Computed values

1. ZrCo₃B₂ in P6/mmm: OFR2 atomic volume 10.1 A^3/atom; vs measured: volume = 10.39 Å³/atom (diffraction)
2. PtPd₂NiGe₄ in Pm: PET-OMat-S (machine-learned potential) atomic volume 16.0 A^3/atom
3. GaAlN₂ in Pmm2: PET-OMAD-S (machine-learned potential) atomic volume 10.9 A^3/atom
4. Li₄Sc₃InTe₈ in C2/m: DFT (r2SCAN) atomic volume 26.1 A^3/atom
5. zinc-blende SiGe in F-43m: PET-OMat-S (machine-learned potential) atomic volume 22.0 A^3/atom
6. AuIn in Pnma, uniaxially strained by +1.2% along [100]: DFT (r2SCAN) atomic volume 21.3 A^3/atom
7. Ti2FePdSb2 in I-42d, at 2.5 GPa: MACE-MPA-0+D3(BJ) (machine-learned potential) atomic volume 17.1 A^3/atom
8. TiWNi2Si2 in P21/m: PET-OMat-S (machine-learned potential) atomic volume 12.9 A^3/atom
9. Ti2PtCuAl2 in P-6m2, -2.4% uniaxial strain along [1-100]: CHGNet 0.3.0 (machine-learned potential) atomic volume 15.1 A^3/atom
10. MnFe8Ni3 in Pmmm: DFT-PBEsol atomic volume 11.1 A^3/atom
11. LaAlWO₆ in P312: GAM atomic volume 13.1 A^3/atom
12. RbIBr2 in R-3m, +2.4% uniaxial strain along [0001]: CHGNet 0.3.0+D3(BJ) (machine-learned potential) atomic volume 51.4 A^3/atom
13. AgFe₂SbTe₄ in Aem2: DFT-PBEsol atomic volume 29.0 A^3/atom
14. In2AlGaP2As2 in Ima2: hybrid DFT (HSE06) atomic volume 24.2 A^3/atom
15. C₈H₁₀N₂O₃ in Cc, external pressure of 2 GPa: rVV10 atomic volume 8.3 A^3/atom; vs measured: C8H10N2O3 (Cc) at ambient pressure: volume = 10.17 Å³/atom (223 K, diffraction)
16. C₁₃H₁₀N₄O₅ in C2, external pressure of 1.5 GPa: rVV10 atomic volume 9.0 A^3/atom; vs measured: C13H10N4O5 (C2) at ambient pressure: volume = 9.89 Å³/atom (120 K, diffraction)
17. TaW5Re in Fmm2: DFT-PBEsol atomic volume 15.8 A^3/atom
18. Hf₄ScGaN₂ in P-6m2: DFT-PBEsol atomic volume 16.1 A^3/atom
19. Ta₃Co₅ in Cmmm, uniaxially strained by -2.4% along [010]: DFT (r2SCAN) atomic volume 12.8 A^3/atom
20. PtPdGeSi in Pm, uniaxially strained by -2% along [001]: DFT-PBEsol atomic volume 15.3 A^3/atom
21. Ba₄AsS₃ in Pm-3m: DFT (r2SCAN) atomic volume 34.1 A^3/atom
22. beta-cristobalite SiO₂ in I-42d: DFT (r2SCAN) atomic volume 15.0 A^3/atom; vs measured: SiO2 (P3121): volume = 12.56 Å³/atom (diffraction)
23. YScCu2O4 in P-3m1: SevenNet-l3i5 (machine-learned potential) atomic volume 14.4 A^3/atom
24. AuBiTe in C2/c, +1.6% biaxial strain in the (001) plane: r2SCAN+D3(BJ)-ATM atomic volume 29.5 A^3/atom